Computed values

Compound & Symmetry & System & Functional & Remark & Result & measured \\
\hline
Al$_3$Co$_2$Nb(110) & P4/mmm & 4.0 Å film & HSE & - & computed electronic band gap 0.0 eV & - \\
CoF$_6$Rh & R$\bar{3}$ & - & GGA-PBEsol & - & volume per atom 12 A^3/atom & - \\
H$_5$K$_2$N & Cm & - & GGA-PBEsol & - & volume per atom 15 A^3/atom & - \\
Co$_3$Ga$_4$(0001) & R$\bar{3}$m & 19.2 Å film & GGA-PBEsol & - & work function Φ 4.8 eV & - \\
In$_7$Te & Fm$\bar{3}$m & neutral interstitial In (In$_{i}$), 32-atom cell, Te-rich & GGA-PBEsol & - & formation enthalpy 0.9 eV & - \\
rhombohedral bismuth selenide & - & - & r2SCAN+rVV10 & - & cell parameter a 4.144 Å; unit-cell parameter c 29.28 Å & a = 4.156, c = 28.736 Å (powder X-ray diffraction) \\
CuO$_7$Rb$_4$Si$_2$ & P$\bar{1}$ & S substitutional on O (S$_{O}$) (site 3 of 4), 1 in 14 & AM05+U & - & total spin magnetic moment of the cell 1.999 μB; maximum site-projected spin moment 0.569 μB & - \\
Ba$_2$BiSbZn & Cmc2$_1$ & - & HSE & - & average bond length from Sb to its 2 closest atoms 2.806 Å & - \\
Cu$_2$Sb$_3$(10$\bar{1}$1) & R$\bar{3}$c & 14.0 Å film & r²SCAN & - & surface energy 0.5 J/m^2 & - \\
CaC6 & R-3m & La substituting for Ca, 1 in 8 & r2SCAN+rVV10 & - & average DOS within approximately ±0.4 eV of the Fermi level 0.196 states/eV per atom & - \\
MnPt$_3$Sb$_8$ & R$\bar{3}$ & - & GGA-PBEsol & not the ground state; without LO-TO splitting & highest phonon wavenumber at q = 0 (without LO–TO splitting) 242 cm-1 & - \\
BaPbTa2O6 & P4/mmm & - & r²SCAN & - & average DOS within approximately ±0.4 eV of the Fermi level 0.339 states/eV per atom & - \\
CoGaSc$_2$ & P4/mmm & neutral vacancy on the Ga sublattice (V$_{Ga}$), 32-atom cell & GGA-PBEsol & - & average DOS within approximately ±0.4 eV of the Fermi level 0.587 states/eV per atom; spin polarization ratio near the Fermi energy 6.52 %; total spin magnetic moment of the cell 3.645 μB; maximum site-projected spin moment 0.739 μB & - \\
CoMg$_{13}$ & C2/m & - & LDA & - & average DOS within approximately ±0.4 eV of the Fermi level 0.413 states/eV per atom & - \\
AlCdPTi$_6$ & P$\bar{6}$2c & - & r2SCAN+rVV10 & doubtful: it includes the strain energy of another functional's geometry & enthalpy of formation -0.5 eV atom⁻¹ & - \\
BaMgPdSr & R3m & neutral interstitial H atom (H$_{i}$), 28-atom cell & LDA & - & average DOS within approximately ±0.4 eV of the Fermi level 0.603 states/eV per atom & - \\
FeGa$_4$Rh$_5$ & P4/mmm & - & GGA-PBEsol & - & bulk modulus K 215 GPa & - \\
AgF$_6$V(100) & C2/m & 3.9 Å film & HSEsol+SOC & - & electron affinity (EA) 6.3 eV & - \\
Ti2NiPd & Cmmm & - & HSE12 & - & volume per atom 14 A^3/atom & - \\
Au$_3$Hf$_2$(110) & P4/nmm & 9.9 Å film & r²SCAN & - & average DOS within approximately ±0.2 eV of the Fermi level 0.439 states/eV per atom & - \\
TeSe2 & R-3m & sheet, 2 layers & TPSS & doubtful: the reference from which the result counts may be unsound & VBM depth below vacuum 5.5 eV & - \\
AuGaSe$_2$ & Pna2$_1$ & - & SevenNet-0+D3(BJ) (machine-learned potential) & without LO-TO splitting & highest phonon wavenumber at q = 0 (without LO–TO splitting) 245 cm-1 & - \\
CdHg$_4$SeTe$_4$(010) & Imm2 & 9.1 Å film & HSE & - & computed electronic band gap 1.3 eV & - \\
Al$_2$CoRh & Fm$\bar{3}$m & neutral Rh antisite on the Co site (Rh$_{Co}$), 32-atom cell, from the pure elements & MS-B86bl & - & formation enthalpy -1.1 eV & - \\
Ni$_3$Sr$_2$ & Cmce & - & PBEsol+DMFT & - & maximum PM-phase persistent d-shell moment 0.135 μB; largest instantaneous d-electron local moment 0.943 μB; quasi-particle mass in units of the bare band mass 1.516 & - \\
NbMnFeAl & F-43m & neutral Al-on-Fe antisite, 32-atom cell, from the pure elements & r²SCAN & doubtful & formation enthalpy 0.1 eV & - \\
CaPtAl2 & R3m & (11-20) surface, 10.8 Å film & HSE & doubtful & average DOS within approximately ±0.2 eV of the Fermi level 0.327 states/eV per atom & - \\
Lu$_4$SSe$_3$ & Pm$\bar{3}$m & - & r2SCAN+D4+SOC & doubtful: it includes the strain energy of another functional's geometry & enthalpy of formation -1.9 eV atom⁻¹ & - \\
Pd$_6$SnTe$_2$(10$\bar{1}$0) & P$\bar{6}$2m & 6.4 Å film & r²SCAN & - & average DOS within approximately ±0.2 eV of the Fermi level 0.484 states/eV per atom & - \\
orthorhombic platinum silicide & Pnma & Ag substitutional on Pt (Ag$_{Pt}$), 1 in 16 & GGA-PBEsol & - & average DOS within approximately ±0.4 eV of the Fermi level 0.259 states/eV per atom & - \\
Sr2Pt2GaAl & Ibam & - & r²SCAN & - & average DOS within approximately ±0.4 eV of the Fermi level 0.532 states/eV per atom & - \\
MgCd2Se2Te & P3m1 & neutral H interstitial, 24-atom cell & GGA-PBEsol & - & computed largest spacing between adjacent energy levels near the Fermi level 0.327 eV; computed highest occupied to lowest unoccupied eigenvalue gap 0.000 eV & - \\